CsRbNa4AsP (C2, no. 5) was studied in HSE06, where its cell volume per atom equals 32.0 Å³/atom.

Bi4Se3O4 (Amm2, no. 38) was studied in PBEsol, where its cell volume per atom equals 19.4 Å³/atom.

PtSe2Br2 (C2/m, no. 12) was studied in r2SCAN+D3(BJ), where its cell volume per atom equals 24.7 Å³/atom.

wurtzstannite Cu2HgGeS4 was studied in PET-OMAD-S+D3(BJ) (machine-learned potential), where its cell volume per atom equals 18.8 Å³/atom. Experimentally, Cu2HgGeS4 (I-42m) has a volume of 19.84 Å³/atom (diffraction).